Simulation summary

Calculations on alpha-NbPd3 with DFT-r2SCAN yield a formation energy from the elements of -0.45 eV/atom.

With TM, we obtain for LiAuS (Cmcm, no. 63) (remark: doubtful: it includes the strain energy of another functional's geometry) a formation energy from the elements of -0.59 eV/atom.

Calculations on BaSrGa6Al2 (Pmn21, no. 31) ((2+2) SL) with DFT-PBEsol yield a formation energy from the elements of -0.40 eV/atom.

With SevenNet-0 (machine-learned potential), we obtain for Ta4VWMn2 (P4/mmm, no. 123) ((1+1) SL) a formation energy from the elements of -0.18 eV/atom.

With SOGGA, we obtain for Pb2CdSnSe2S2 (Pm, no. 6) ((3+3) SL) a formation energy from the elements of -0.48 eV/atom.

Calculations on h-TiAl2 with DFT-HSE06 yield a formation energy from the elements of -0.48 eV/atom.

Calculations on Gd2Ir3Rh3C2 (R-3m, no. 166) ((1+1) SL) with DFT-r2SCAN (remark: doubtful: it includes the strain energy of another functional's geometry) yield a formation energy from the elements of -0.39 eV/atom.

With LAK, we obtain for Cd2C3 (C2/m) a formation energy from the elements of 0.70 eV/atom.

Calculations on LaCmBr3Cl3 (P-6) (1 + 1 superlattice) with DFT-PBEsol yield a formation energy from the elements of -2.22 eV/atom.

Calculations on Rb2CuAuC4 (P4/mmm, no. 123) ((1+1) SL) with DFT-r2SCAN yield a formation energy from the elements of 0.12 eV/atom.

Calculations on Be4IrAl (F-43m, no. 216) with DFT-PBEsol yield a formation energy from the elements of -0.59 eV/atom.

With MACE-MPA-0 (machine-learned potential), we obtain for RbEuO2 (R-3m, no. 166) a formation energy from the elements of -2.33 eV/atom.

With SOGGA, we obtain for Mo2RuPtSi2 (P21/c, no. 14) ((2+2) SL) (remark: doubtful: it includes the strain energy of another functional's geometry) a formation energy from the elements of -0.54 eV/atom.

Calculations on BaSrCaMgCd2Sb2As2 (Cm, no. 8) ((2+2) SL) with DFT-PBEsol yield a formation energy from the elements of -0.79 eV/atom.

Calculations on TiVN2 (R-3m, no. 166) ((2+2) SL) with DFT-r2SCAN yield a formation energy from the elements of -1.58 eV/atom.

Calculations on Ti2Pd2SiGe (Pmn21) with DFT-HSE06 yield a formation energy from the elements of -0.90 eV/atom.

With DFT-r2SCAN, we obtain for PtAu3 (R-3m, no. 166) a formation energy from the elements of 0.01 eV/atom.

With MACE-MPA-0 (machine-learned potential), we obtain for Li2TaNbFe2Sn2 (P-4m2, no. 115) ((1+1) SL) a formation energy from the elements of -0.18 eV/atom.

With RPA@r2SCAN, we obtain for ordered Sn0.5Ge0.5O2 (Cmmm, no. 65) a formation energy from the elements of -1.85 eV/atom.

With DFT-HSE06, we obtain for SrCaGe2O6 (P4/mmm) (1 + 1 superlattice) a formation energy from the elements of -2.26 eV/atom.

With DFT-r2SCAN, we obtain for YLuAg2Te4 (P-3m1, no. 164) ((2+2) SL) a formation energy from the elements of -1.05 eV/atom.

Calculations on 3R-tantalum disulfide with optB88-vdW (remark: doubtful: it includes the strain energy of another functional's geometry) yield a formation energy from the elements of -1.23 eV/atom. When TaS2 (P63/mmc) is measured, the formation enthalpy is -354 kJ/mol, or -1.223 eV/atom (powder, Kubaschewski's thermochemical tables).

With LAK, we obtain for CrN (Pnma) (remark: doubtful: it includes the strain energy of another functional's geometry) a formation energy from the elements of -0.25 eV/atom. Experimentally, CrN (Fm-3m) has a formation enthalpy of -117.88 kJ/mol (298 K).

With SevenNet-0 (machine-learned potential), we obtain for V4MoWMnFe (Pmm2, no. 25) ((1+1) SL) a formation energy from the elements of -0.18 eV/atom.

Calculations on SrAgBiS3 (P21/m, no. 11) with DFT (LDA) (remark: doubtful: it includes the strain energy of another functional's geometry) yield a formation energy from the elements of -1.02 eV/atom.

With PET-OMat-S (machine-learned potential), we obtain for MnCoFe2 (P4/mmm, no. 123) ((4+4) SL) a formation energy from the elements of 0.02 eV/atom.

Calculations on NbPt2 (Immm) with DFT-PBEsol yield a formation energy from the elements of -0.74 eV/atom.

Calculations on ZrSnS2TeSe (Pc) (2 + 2 superlattice) with SevenNet-l3i5 (machine-learned potential) yield a formation energy from the elements of -0.79 eV/atom.

With DFT-HSE06, we obtain for RbHSO3 (P-1, no. 2) a formation energy from the elements of -1.49 eV/atom.

With DFT-HSE06, we obtain for TaAl2 (Pnma, no. 62) (remark: doubtful: it includes the strain energy of another functional's geometry) a formation energy from the elements of -0.35 eV/atom.

Calculations on Y2Ag2SiGe (P-3m1) (2 + 2 superlattice) with PET-MAD-S 1.6 (machine-learned potential) yield a formation energy from the elements of -0.64 eV/atom.

Calculations on Ta3W3Au2 (R-3, no. 148) ((2+2) SL) with MS1 (remark: doubtful: it includes the strain energy of another functional's geometry) yield a formation energy from the elements of 0.06 eV/atom.